Computed values

HSE run on Pb4GaTaO8 [Cmmm], at 2 GPa finished: calculated smallest valence-to-conduction band gap at the same k-point = 2.658 eV, hole effective mass m_h* harmonically averaged over directions = 0.493 m_0
TASK run on Cu₃ClI₂ [Imm2] finished: calculated smallest valence-to-conduction band gap at the same k-point = 2.133 eV
DFT-LDA run on N [P2₁], at 4 GPa finished: calculated smallest valence-to-conduction band gap at the same k-point = 6.053 eV [measured: N2 (Pa-3): optical gap = 8.5 eV (film, 6 K, VUV absorption)]
evGW0@r²SCAN run on Ga₈TeSe₄S₃ [P3m1] finished: calculated smallest valence-to-conduction band gap at the same k-point = 1.561 eV
mTASK run on chalcopyrite CuAlS₂, -2% (110) biaxial strain finished: calculated smallest valence-to-conduction band gap at the same k-point = 2.728 eV [measured: unstrained CuAlS2 (chalcopyrite, I-42d): band gap = 3.5 eV]
r²SCAN0 run on YAlO3 [Pnma], +1% biaxial strain in the (001) plane finished: calculated smallest valence-to-conduction band gap at the same k-point = 8.738 eV
evGW0@PBEsol run on MgHF [Pmn2₁] finished: calculated smallest valence-to-conduction band gap at the same k-point = 8.326 eV, median optical excitation energy = 12.69 eV
HSE run on NbVRu₃Pb₂ [R3m] finished: calculated smallest valence-to-conduction band gap at the same k-point = 1.043 eV
HSEsol run on B₇NP₆ [I4̄m2], +3% (001) biaxial strain finished: calculated smallest valence-to-conduction band gap at the same k-point = 1.183 eV
HSE run on NaCd2AlTe4 [I-42m] finished: calculated smallest valence-to-conduction band gap at the same k-point = 2.000 eV, hole effective mass m_h* harmonically averaged over directions = 0.360 m_0
RS-DDH run on Li3NbS2Se2 [Cmm2] finished: calculated smallest valence-to-conduction band gap at the same k-point = 4.706 eV
RS-DDH run on C6H8O5 [P2/c], at 2 GPa finished: calculated smallest valence-to-conduction band gap at the same k-point = 5.683 eV
GGA-PBEsol run on Ag₂ClI [P3m1], +1.5% strain along the [112̄0] axis, no transverse cell relaxation finished: calculated smallest valence-to-conduction band gap at the same k-point = 0.826 eV
PBE0 run on AlGaPSb [Pm] finished: calculated smallest valence-to-conduction band gap at the same k-point = 1.290 eV
GW (G0W0@r²SCAN) run on CuNbO3 [P21/c], -2% biaxial strain in the (001) plane finished: calculated smallest valence-to-conduction band gap at the same k-point = 1.341 eV, median optical excitation energy = 5.193 eV [measured: unstrained CuNbO3 (C2/m): smallest direct gap = 2.09 eV (powder, diffuse reflectance)]
HSE run on K2NiF4-type Ca₂GeO₄, +1.5% equibiaxial strain in (100), other strain components zero finished: calculated smallest valence-to-conduction band gap at the same k-point = 5.286 eV, median optical excitation energy = 11.35 eV, E_strain = 5.540 meV/atom, mean biaxial stress (tension positive) = 5.300 GPa